DFT results

D022 TiAl3 in I4/mmm
functional: B3LYP
volume: 16.0 Å³ per atom

zircon-type LuVO4 in I41/amd
functional: HSE06+D3
volume: 12.5 Å³ per atom
experiment: volume = 12.80 Å³/atom (298 K, diffraction)